{"formula": "TaNbN2", "sg": "Pmma", "xc": "r2SCAN", "e-ph coupling constant": 0.189, "electron mean free path at 300 K [nm]": 14.19}
{"formula": "Li2SiSSe2", "sg": "Imm2, no. 44", "case": "on the lattice of Li2GeSSe2", "xc": "LC-ωPBE", "lowest optical phonon frequency at Γ (imaginary shown as negative) [cm^-1]": 64.06}
{"formula": "AlB2-type CrB2", "case": "+2.25% biaxial strain in the (11-20) plane, other dimensions held", "xc": "PBEsol", "density of electronic states g(E) within roughly 0.2 eV on either side of the Fermi level [states/eV per atom]": 0.892, "Fermi velocity averaged over the Fermi surface [10⁵ m/s]": 2.524, "spin polarisation in the vicinity of the Fermi level [%]": 54.89, "maximum spin magnetic moment on a single atom [μB]": 0.847, "strain energy Es [meV/atom]": 13.41, "mean biaxial stress (tension positive) [GPa]": 12.13, "experiment": "unstrained CrB2 (hexagonal C32 (AlB2-type), P6/mmm): ordered moment 0.5 μB (single crystal, for Cr, neutron scattering)"}
{"formula": "BiIn2SbS2", "sg": "Cm, no. 8", "case": "-1% uniaxial strain along [010]", "xc": "vdW-DF3-opt1", "strain energy Es [meV/atom]": 0.424, "tension-positive uniaxial stress [GPa]": -0.480}
{"formula": "SnGa4Sb2Se", "sg": "I-42m, no. 121", "xc": "r2SCAN", "E_form [eV atom⁻¹]": -0.25}
{"formula": "ZrHfN2", "sg": "P6_3/mmc, no. 194", "xc": "r2SCAN", "remark": "doubtful", "ρ(300 K) [μΩ cm]": 38.5}
{"formula": "AlTaB", "sg": "Cmcm, no. 63", "xc": "HSE06", "density of electronic states g(E) within roughly 0.2 eV on either side of the Fermi level [states/eV per atom]": 0.256}
{"formula": "Cd2Pd", "sg": "I4/mcm, no. 140", "xc": "PBEsol", "remark": "doubtful", "ρ(300 K) [μΩ cm]": 10.9}
{"formula": "Ga3PAsSb", "sg": "Imm2, no. 44", "xc": "r2SCAN", "calculated smallest direct gap [eV]": 0.683}
{"formula": "CuAgGeS2Te", "sg": "Cm", "case": "+3% biaxial strain in the (010) plane, other dimensions held", "xc": "r2SCAN", "remark": "doubtful: two programs disagree under PBEsol", "strain energy Es [meV/atom]": 16.97}
{"formula": "CdI2-type SiS2", "case": "+1% uniaxial strain along [11-20]", "xc": "rev-vdW-DF2", "lowest optical phonon frequency at Γ (imaginary shown as negative) [cm^-1]": 227.1, "mean κ_lat (T = 300 K) [W/m-K]": 21.00, "lattice contribution to the thermal conductivity normal to the c axis at 300 K [W/m-K]": 30.08, "κL along the c axis at 300 K [W/m-K]": 2.851, "orientation-averaged phonon thermal conductivity at 300 K for isotopically pure material [W/m-K]": 21.26}
{"formula": "SnCrGe", "sg": "I4mm, no. 107", "xc": "optB88-vdW", "density of electronic states g(E) within roughly 0.4 eV on either side of the Fermi level [states/eV per atom]": 0.626, "energy relative to the composition-weighted average of CrSn2 and CrGe2 in their I4/mmm forms [meV/atom]": -2.559}
{"formula": "NbInF6", "sg": "Fm-3m, no. 225", "xc": "r2SCAN", "average volume per atom [Å3/atom]": 25.3}
{"formula": "NbHf2Zr3N6", "sg": "P3m1, no. 156", "xc": "PBEsol", "average volume per atom [Å3/atom]": 11.4}
{"formula": "InCu2Sr2", "sg": "Immm, no. 71", "xc": "HSE06", "density of electronic states g(E) within roughly 0.2 eV on either side of the Fermi level [states/eV per atom]": 0.381}
{"formula": "GaY4N5", "sg": "Immm, no. 71", "xc": "PBEsol", "bulk modulus B [GPa]": 171}
{"formula": "SnSb2Te4", "sg": "R-3m, no. 166", "case": "+2.4% biaxial strain in the (0001) plane, other dimensions held", "xc": "r2SCAN", "calculated band gap [eV]": 0.45}
{"formula": "TaMo5", "sg": "P4/mmm", "xc": "PBEsol", "density of electronic states g(E) within roughly 0.2 eV on either side of the Fermi level [states/eV per atom]": 0.538, "orientationally averaged unscreened plasma frequency [eV]": 7.488, "in-plane Drude plasma frequency [eV]": 7.601, "intraband plasma frequency ωp (E ∥ c) [eV]": 7.257, "directionally averaged resistivity–mean free path product [10⁻¹⁶ Ω m²]": 7.531, "in-plane ρλ product [10⁻¹⁶ Ω m²]": 7.481}
{"formula": "Na4GaBr5", "sg": "I4/m", "xc": "PBEsol", "bulk modulus B [GPa]": 22}
{"formula": "ZnHg2Be3Te6", "sg": "P3m1, no. 156", "xc": "r2SCAN", "lowest optical phonon frequency at Γ (imaginary shown as negative) [cm^-1]": 13.31}
{"formula": "RhCaO6Br", "sg": "P312, no. 149", "xc": "AM05", "remark": "doubtful", "static dielectric constant κ": 20.9}
{"formula": "GeO2", "sg": "Pna21", "case": "+1% uniaxial strain along [100]", "xc": "r2SCAN+rVV10", "average volume per atom [Å3/atom]": 14.8, "experiment": "unstrained GeO2 (P42/mnm): volume 9.26 Å³/atom (diffraction)"}
{"formula": "WC-type NbN", "sg": "P-6m2, no. 187", "case": "+1.2% shear strain between [11-20] and [0001]", "xc": "MACE-MPA-0 (machine-learned potential)", "remark": "without LO-TO splitting", "highest phonon wavenumber at q = 0 (without LO–TO splitting) [cm^-1]": 550}
{"formula": "CdLiRbO2", "sg": "P3m1, no. 156", "xc": "WC", "remark": "doubtful: it includes the strain energy of another functional's geometry", "E_form [eV atom⁻¹]": -1.30}
{"formula": "SnInNi", "sg": "Ima2, no. 46", "xc": "r2SCAN", "average volume per atom [Å3/atom]": 18.4}
{"formula": "Al3AsSb2", "sg": "I-4m2", "xc": "PBEsol", "electron band mass [m_0]": 0.13}
{"formula": "Al4N3As", "sg": "Pmm2, no. 25", "xc": "r2SCAN+SOC", "density of electronic states g(E) within roughly 0.2 eV on either side of the Fermi level [states/eV per atom]": 0.096}
{"formula": "BaIn2P2", "sg": "R-3m", "xc": "PBEsol", "lowest optical phonon frequency at Γ (imaginary shown as negative) [cm^-1]": 58.21}
{"formula": "Nb2C", "sg": "P-3m1", "xc": "PBEsol+DMFT", "maximum PM-phase persistent d-shell moment [μB]": 0.000, "largest instantaneous d-shell moment m_inst [μB]": 1.683, "quasiparticle mass enhancement 1/Z": 1.078}
{"formula": "In2CuCa", "sg": "Cmcm, no. 63", "case": "at 0.5 GPa", "xc": "r2SCAN", "average volume per atom [Å3/atom]": 21.9, "experiment": "In2CuCa (Cmcm) at ambient pressure: volume 22.09 Å³/atom (diffraction)"}
{"formula": "Ni5Ta", "sg": "Cmmm, no. 65", "xc": "PBEsol", "E_form [eV atom⁻¹]": -0.25}
{"formula": "Zn5Sr", "sg": "P6/mmm, no. 191", "xc": "LDA", "lowest optical phonon frequency at Γ (imaginary shown as negative) [cm^-1]": 101.8}